Volume: theory against experiment

LiInSi2O6 (C2/c). Calculations give 11.32 Å³/atom with hybrid DFT (HSE06), 11.27 Å³/atom with DFT (r2SCAN), 11.15 Å³/atom with r²SCAN+rVV10, 11.31 Å³/atom with DFT-PBEsol and 11.74 Å³/atom with SevenNet-l3i5 (machine-learned potential). Experiment gives 11.19 Å³/atom (diffraction).

Th2Zn (I4/mcm). Calculations give 26.7 Å³/atom with PET-MAD-S 1.6 (machine-learned potential), 27.04 Å³/atom with DFT-PBE, 25.03 Å³/atom with DFT (LDA), 25.68 Å³/atom with DFT-PBEsol and 26.91 Å³/atom with DFT (r2SCAN). Experiment gives 27.15 Å³/atom (diffraction) and 27.33 Å³/atom (diffraction).

(NH4)2SO4 (Pnma). Calculations give 8.05 Å³/atom with r²SCAN+rVV10. In the lab it is 8.18 Å³/atom (diffraction).

CsAu3S2 (P-3m1). Calculations give 33.24 Å³/atom with DFT-PBE, 32.84 Å³/atom with hybrid DFT (HSE06), 28.6 Å³/atom with DFT-PBEsol, 26.96 Å³/atom with WC and 33.13 Å³/atom with PET-OMat-S (machine-learned potential). Measurements give 28.11 Å³/atom (diffraction).

CaCu5-type GdFe5 (P6/mmm). Calculations give 15.13 Å³/atom with DFT (r2SCAN). Measurements give 14.36 Å³/atom (diffraction).

GdVO4 (I41/amd). Calculations give 13.74 Å³/atom with hybrid DFT (HSE06), 13.13 Å³/atom with DFT (LDA), 13.54 Å³/atom with DFT-PBEsol, 13.74 Å³/atom with PBE0 and 14.06 Å³/atom with DFT-PBE. Measurements give 13.86 Å³/atom (293 K, diffraction) and 13.63 Å³/atom (diffraction).

Ag4P2S7 (C2/c). Calculations give 21.41 Å³/atom with DFT (r2SCAN), 20.71 Å³/atom with r²SCAN+rVV10 and 22.15 Å³/atom with hybrid DFT (HSE06). Experiment gives 21.02 Å³/atom (diffraction).

BaY2PdO5 (P4/mbm). Calculations give 13.72 Å³/atom with r²SCAN+rVV10, 14.13 Å³/atom with DFT-PBE, 13.75 Å³/atom with hybrid DFT (HSE06), 13.86 Å³/atom with DFT (r2SCAN) and 13.38 Å³/atom with HSEsol. In the lab it is 13.78 Å³/atom (diffraction).